Simulation summary

Cu$_{7}$Fe in I4/mmm, No. 139 by HSEsol → magnetic moment 0.42 Bohr magnetons per atom
CoPd$_{7}$ in Fm$\bar{3}$m, No. 225 by DFT (r2SCAN) → magnetic moment 0.57 Bohr magnetons per atom
wolframite-type MoNiO$_{4}$ in P2/c, No. 13, +1.6% [010] uniaxial strain by DFT-PBEsol → magnetic moment 0.33 Bohr magnetons per atom
hcp Co in P63/mmc, -2.4% uniaxial strain along [1-100] by TM → magnetic moment 1.61 Bohr magnetons per atom [observed: unstrained Co (P63/mmc): saturation moment per atom 1.7 μB (bulk)]
VCo7 in P-6m2 by SCAN+rVV10 (remark: doubtful) → magnetic moment 1.09 Bohr magnetons per atom
CrZn in P4/nmm, spins parallel by rMS-RPBEl → magnetic moment 0.00 Bohr magnetons per atom
BaMnP$_{2}$V in I$\bar{4}$m2, No. 119, under biaxial strain of -0.75% in the (001) plane by DFT-PBEsol (remark: doubtful) → magnetic moment 0.25 Bohr magnetons per atom
CaCu$_{2}$O$_{6}$Zn$_{3}$ in P31m, No. 157 by DFT (LDA) → magnetic moment 0.17 Bohr magnetons per atom
L10 FeNi in P4/mmm, No. 123, +3% [100] uniaxial strain by DFT (LDA) (remark: not the ground state) → magnetic moment 0.00 Bohr magnetons per atom [observed: unstrained Fe0.5Ni0.5 (alloy, Fm-3m): saturation moment per atom 1.69 μB (experimental value quoted from Swartzendruber et al.)]
CoCu$_{2}$GeSe$_{4}$ in I$\bar{4}$2m, No. 121 by SOGGA (remark: not the ground state) → magnetic moment 0.29 Bohr magnetons per atom
IrNi4 in I4/mmm by TASK → magnetic moment 0.74 Bohr magnetons per atom
Co$_{3}$GeRuSi$_{3}$ in R3, No. 146, under biaxial strain of -1% in the (0001) plane by DFT (r2SCAN) → magnetic moment 0.15 Bohr magnetons per atom
Sr2FeO3H in Immm by hybrid DFT (HSE06) → magnetic moment 0.71 Bohr magnetons per atom
GdH$_{3}$ in P6$_{3}$/mmc, No. 194, under biaxial strain of -2% in the (0001) plane by hybrid DFT (HSE06) → magnetic moment 1.75 Bohr magnetons per atom
AcBrFeO$_{6}$ in P312, No. 149 by hybrid DFT (HSE06) → magnetic moment 0.22 Bohr magnetons per atom
FeCo2Ir2ZnGa2 in P4mm by DFT (r2SCAN) → magnetic moment 0.65 Bohr magnetons per atom
F$_{2}$Mn in P4/nbm, No. 125 by DFT-PBEsol → magnetic moment 0.00 Bohr magnetons per atom
Cs2NpBr6 in Fm-3m by MS-PBEl → magnetic moment 0.33 Bohr magnetons per atom
Na$_{2}$O$_{6}$RuSc in P4/mmm, No. 123, P4/mmm-ordered, unlike-pair fraction 67% by OFR2 → magnetic moment 0.09 Bohr magnetons per atom
rhombohedral ErPtO2 in R-3m by TM → magnetic moment 0.76 Bohr magnetons per atom
Mn2NiPd in P4/nmm by DFT-PBEsol (remark: not the ground state) → magnetic moment 1.74 Bohr magnetons per atom
Co$_{2}$InY in Pmma, No. 51 by DFT-PBEsol → magnetic moment 0.53 Bohr magnetons per atom
CrCuP$_{2}$Se$_{6}$ in C2, No. 5 by DFT (r2SCAN) → magnetic moment 0.30 Bohr magnetons per atom
SeV in P6$_{3}$/mmc, No. 194, +2% (0001) biaxial strain, out-of-plane dimension fixed by hybrid DFT (HSE06) (remark: not the ground state) → magnetic moment 1.50 Bohr magnetons per atom
Cu$_{2}$MnS$_{4}$Ti in Fmm2, No. 42, at the lattice parameters of Cu$_{2}$MnZrS$_{4}$ by hybrid DFT (HSE06) → magnetic moment 0.00 Bohr magnetons per atom
CrMnSb2O8 in Cmmm, +0.75% shear strain between [010] and [100] by AM05 → magnetic moment 0.57 Bohr magnetons per atom
Cr$_{2}$HgO$_{4}$ in I4$_{1}$/amd, No. 141, under biaxial strain of -3% in the (100) plane by r2SCAN+rVV10 → magnetic moment 0.00 Bohr magnetons per atom
FeWS2Se2 in C2/m by hybrid DFT (HSE06) → magnetic moment 0.64 Bohr magnetons per atom
Mg$_{7}$NiO$_{8}$ in P4/mmm, No. 123 by hybrid DFT (HSE06) → magnetic moment 0.12 Bohr magnetons per atom
AuNi in Pm$\bar{3}$m, No. 221, at the lattice parameters of PdAu by r2SCAN+SOC (remark: doubtful) → magnetic moment 0.36 Bohr magnetons per atom
ferberite (FeO$_{4}$W) in P2/c, No. 13, under biaxial strain of +1.5% in the (001) plane by MVS → magnetic moment 0.67 Bohr magnetons per atom
WMn2AlB4 in Pmmm by DFT (LDA) → magnetic moment 0.24 Bohr magnetons per atom